Computed values

r2SCAN meta-GGA predicts that HfZr₂TiO₈ (space group I4̄2m) (biaxial ε∥ = -3%, (110) plane) (remark: without LO-TO splitting) has a top zone-centre optical mode of 765 1/cm. SevenNet-l3i5 (machine-learned potential) predicts that hexagonal-diamond Ge (space group P6₃/mmc) (+1.5% biaxial (0001) strain at constant perpendicular cell length) (remark: without LO-TO splitting) has a top zone-centre optical mode of 215 1/cm. In the lab, unstrained Ge (4-layer polytype, P63/mmc) shows a highest zone-centre phonon of 299 cm⁻¹ (powder, Raman). PBE+D3 gives rutile SnO2 (space group P42/mnm) (+3% biaxial strain in the (001) plane) (remark: without LO-TO splitting) a top zone-centre optical mode of 654 1/cm. Measurements on unstrained SnO2 (rutile, P42/mnm) find a highest zone-centre phonon of 782 cm⁻¹ (single crystal, B2g, Raman active). GGA-PBE gives rutile TiO2 (space group P42/mnm) (-0.75% biaxial strain in the (001) plane) (remark: without LO-TO splitting) a top zone-centre optical mode of 783 1/cm. Measurements on unstrained TiO2 (rutile, P42/mnm) find a highest zone-centre phonon of 826 cm⁻¹ (single crystal, B2g mode). GGA-PBEsol predicts that FePI (space group Pmn2₁) (remark: without LO-TO splitting) has a top zone-centre optical mode of 397 1/cm. PET-OMAD-S+D3(BJ) (machine-learned potential) gives Cd₃Se₂Te (space group Cmc2₁) (uniaxial [100] strain of -2.4%) (remark: without LO-TO splitting) a top zone-centre optical mode of 203 1/cm. EAM (force field) gives Pd₂CoNi (space group P6̄m2) (remark: without LO-TO splitting) a top zone-centre optical mode of 255 1/cm. GFN1-xTB (tight binding) gives Ag₃AuCl₄ (space group I4/mmm) (remark: doubtful: it relaxed to a cell whose proportions differ from the given one's by over 8%; without LO-TO splitting) a top zone-centre optical mode of 184 1/cm. r2SCAN+rVV10 gives CrB-type NiB (remark: without LO-TO splitting) a top zone-centre optical mode of 798 1/cm. PET-OMAD-S (machine-learned potential) predicts that InGa₃Al₃N₇ (space group Cm) (remark: without LO-TO splitting) has a top zone-centre optical mode of 746 1/cm. GGA-PBE gives t-Te (remark: without LO-TO splitting) a top zone-centre optical mode of 130 1/cm. In the lab, it shows a highest zone-centre phonon of 142 cm⁻¹ (crystalline tellurium, Raman scattering). MACE-MPA-0 (machine-learned potential) predicts that LiAlTi₂O₆ (space group Pmm2) (remark: doubtful: it relaxed to a cell whose proportions differ from the given one's by over 8%; without LO-TO splitting) has a top zone-centre optical mode of 925 1/cm. GGA-PBE predicts that zinc blende ZnS (P = 6 GPa) (remark: without LO-TO splitting) has a top zone-centre optical mode of 298 1/cm. In experiments on ZnS (F-43m) at ambient pressure, the highest zone-centre phonon is 277.5 cm⁻¹ (16 K, Raman scattering). GGA-PBE predicts that PtNi3GeSi3 (space group Pm) (remark: without LO-TO splitting) has a top zone-centre optical mode of 388 1/cm. PET-MAD-S 1.6 (machine-learned potential) gives ordered W₀.₇₅Mo₀.₂₅O₃ (space group P4) (remark: without LO-TO splitting) a top zone-centre optical mode of 1026 1/cm. PET-OMat-S+D3(BJ) (machine-learned potential) gives ordered WSe₁.₅Te₀.₅ (space group P2₁/m) (remark: without LO-TO splitting) a top zone-centre optical mode of 292 1/cm. GGA-PBEsol gives rhombohedral Al₄C₃ (space group R3̄m) (uniaxial [0001] strain of +2%) (remark: without LO-TO splitting) a top zone-centre optical mode of 812 1/cm. In experiments on Al4C3 (R-3m), the highest zone-centre phonon is 864 cm⁻¹ (the highest of six Raman-active modes, at room temperature, by Raman spectroscopy, on a powder). r2SCAN meta-GGA gives Al4Sb3N (space group P-43m) (remark: without LO-TO splitting) a top zone-centre optical mode of 475 1/cm. SevenNet-l3i5 (machine-learned potential) gives RbBrF6 (space group R-3) (remark: without LO-TO splitting) a top zone-centre optical mode of 555 1/cm. Measurements on it find a highest zone-centre phonon of 564 cm⁻¹ (powder, Raman spectroscopy at room temperature). GGA-PBEsol gives ZnO (biaxial ε∥ = -3%, (0001) plane) (remark: without LO-TO splitting) a top zone-centre optical mode of 570 1/cm. When ZnO (P63mc) is measured, the highest zone-centre phonon is 552 cm⁻¹ (the silent B1 mode, at 10 K, by inelastic neutron scattering, on a single crystal). DFT-LDA predicts that 3R-WS2 (space group R3m) (at 0.5 GPa) (remark: without LO-TO splitting) has a top zone-centre optical mode of 437 1/cm. Experiment gives WS2 (P63/mmc) at ambient pressure a highest zone-centre phonon of 438.3 cm⁻¹ (powder, 300 K, infrared reflectance). PET-OMAD-S+D3(BJ) (machine-learned potential) predicts that NaBiSSe (space group R3m) (remark: without LO-TO splitting) has a top zone-centre optical mode of 228 1/cm. optB88-vdW predicts that C15 ZrZn₂ (P = 2.5 GPa) (remark: without LO-TO splitting) has a top zone-centre optical mode of 355 1/cm. MACE-MPA-0+D3(BJ) (machine-learned potential) gives BaSrTi₂O₆ (space group Cm) (+2% biaxial (001) strain at constant perpendicular cell length) (remark: without LO-TO splitting) a top zone-centre optical mode of 728 1/cm. MACE-MPA-0 (machine-learned potential) predicts that CsCl-type HfRu (biaxial ε∥ = -1%, (110) plane) (remark: without LO-TO splitting) has a top zone-centre optical mode of 156 1/cm. MACE-MPA-0 (machine-learned potential) predicts that CuO (space group P42/mmc) (remark: without LO-TO splitting) has a top zone-centre optical mode of 459 1/cm. In the lab, CuO (monoclinic tenorite, C2/c) shows a highest zone-centre phonon of 633.5 cm⁻¹ (powder, in situ Raman). MACE-MPA-0 (machine-learned potential) gives AlInC₃N₆ (space group R3c) (remark: without LO-TO splitting) a top zone-centre optical mode of 2295 1/cm. GGA-PBE gives KTlCl2 (space group P-3m1) (on the lattice of KTlBr2) (remark: without LO-TO splitting) a top zone-centre optical mode of 142 1/cm. PET-MAD-S 1.6 (machine-learned potential) gives NaAgAs (space group P63/mmc) (remark: without LO-TO splitting) a top zone-centre optical mode of 234 1/cm. GGA-PBE predicts that LuGdIn₂ (space group Fm3̄m) (remark: without LO-TO splitting) has a top zone-centre optical mode of 114 1/cm. non-SCC DFTB+LJ (tight binding) gives a sheet of MoS₂ (uniaxial strain of +1.5% parallel to the shortest primitive vector) (remark: without LO-TO splitting) a top zone-centre optical mode of 723 1/cm. GGA-PBE gives Ru (remark: without LO-TO splitting) a top zone-centre optical mode of 252 1/cm.